ordered Hf1.5Ti1.5CrN4 in Immm by WC -> density of states within about 0.4 eV of the Fermi level 0.408 states/eV per atom, spin polarisation near the Fermi level 6.85 %, largest spin moment on one atom 2.221 μB
MgGeO3 in C2/m by LDA -> volume 10.0 Å³ per atom [experimental value: MgGeO3 (C2/c): volume 10.88 Å³/atom (293 K, diffraction)]
ceria (CeO2) in Fm-3m, O-site F (F_O), 1 in 16 by PBEsol -> lattice constant a 5.420 Å, mean distance from the doped site to its 4 nearest neighbours 2.409 Å, change in volume per atom 1.247 %
ZnS in R3m, S-site P (P_S), under -1% of biaxial strain in the (111) plane, 1 in 16 by PBE+D3(BJ) (remark: doubtful: it includes the strain energy of another functional's geometry) -> substitution energy 2.56 eV
ordered ZnSe0.75Te0.25 in P3m1 by PBEsol -> shear modulus (Hill average) 26.43 GPa, Young's modulus (Hill average) 69.15 GPa, elastic constant C11 97.83 GPa, elastic constant C12 45.10 GPa
ordered PbS0.2Se0.8(010) surface in Immm, 6.2 Å film by PBE -> surface energy 0.11 J/m²
RuO2 in P4_2/mnm, O-site Cl (Cl_O), 1 in 16 by r2SCAN -> lattice constant a 4.555 Å, lattice constant c 3.140 Å, mean distance from the doped site to its 3 nearest neighbours 2.217 Å, change in volume per atom 4.057 %
θ-Al2O3(100) surface in C2/m, 11.5 Å film by PBE+D3 -> ionization potential 7.08 eV
B2 NiMn in Pm-3m, (110) surface, 16.3 Å film by SevenNet-0 (machine-learned potential) -> surface energy 1.45 J/m²
hcp Y(10-10) surface, 12.5 Å film by rVV10 -> density of states within about 0.2 eV of the Fermi level 1.950 states/eV per atom
Cs2LiGaH4F2 in C2/m, Ga-site Sn (Sn_Ga), 1 in 4 by PBEsol -> calculated widest gap near the Fermi level 1.506 eV, calculated gap between filled and empty levels 0.000 eV
ordered Cs0.5K0.5Sn2Cl5 in I422 by r2SCAN -> density 3.453 g/cm³, mean distance to the nearest neighbour 2.735 Å, lattice constant a 8.095 Å, lattice constant c 14.70 Å, mean distance from K to its 10 nearest neighbours 3.482 Å, mean distance from Cs to its 10 nearest neighbours 3.582 Å
Mg2ZnS3(11-20) surface in P-3m1, 9.1 Å film by revPBE -> electron affinity 3.74 eV
SiGe in P3m1, (11-20) surface, 7.9 Å film, hydrogen-capped by LDA -> calculated smallest direct gap 1.149 eV
wurtzite ZnTe(11-20) surface, 8.5 Å film by r2SCAN+D3(BJ) (remark: doubtful: it includes the strain energy of another functional's geometry) -> surface energy 0.40 J/m² [experimental value: ZnTe (F-43m): surface energy 0.56 J/m² ((110) face, fracture energy, fracture experiments)]
Pt3S2Se4 in C2/m, sheet, 1 layer by LDA -> calculated smallest direct gap 1.481 eV
BaClBr in P4/nmm, (100) surface, 9.9 Å film by PBE -> electron affinity 2.04 eV
Sc2GaN3 in Cmc2_1 by PBEsol -> volume 12.5 Å³ per atom
Li2BiSbO6 in R3 by PBEsol -> lattice constant a 5.352 Å, lattice constant c 14.40 Å
Ru2Pt(001) surface in Immm, 4.1 Å film by PET-MAD-S 1.6 (machine-learned potential) -> surface energy 3.07 J/m²
Na4SeSO8 in F222, O-site Cl (Cl_O) (4-fold site), 1 in 16 by r2SCAN -> mean distance from the doped site to its nearest neighbour 2.673 Å, change in volume per atom 8.078 %
CoNiAl5(010) surface in Cm, 7.0 Å film by PBE -> calculated band gap 0.00 eV
Co(110) surface in Fm-3m, 6.2 Å film by PBE -> net moment 1.73 μB per atom
CoNiB(010) surface in Ima2, 9.8 Å film by PBEsol -> density of states within about 0.2 eV of the Fermi level 0.953 states/eV per atom, largest spin moment on one atom 1.298 μB